Simulation summary

- monoclinic InGeS3 (C2/m): rVV10 V/N 23.5 Å³/atom
- tetragonal YScP (I4/mmm): BEEF-vdW V/N 20.8 Å³/atom
- monoclinic ordered FrAu3Se0.5S1.5 (Cm): DFT-PBEsol V/N 29.6 Å³/atom
- orthorhombic LuAl2N3 (Imm2): SCAN+rVV10 V/N 12.1 Å³/atom
- La2AuAg3 (Pmm2), at 1 GPa: OFR2 V/N 23.3 Å³/atom
- RuNiAgAl2 (I4mm), +0.75% biaxial strain in the (001) plane: DFT-PBEsol V/N 13.5 Å³/atom
- orthorhombic KTaO3 (Cmmm): PET-OMAD-S (machine-learned potential) V/N 13.3 Å³/atom [observed: KTaO3 (Pm-3m): volume = 12.69 Å³/atom (298 K, diffraction)]
- cubic Be4Se3O (P-43m), uniaxially strained by +2% along [110]: DFT-PBEsol V/N 14.1 Å³/atom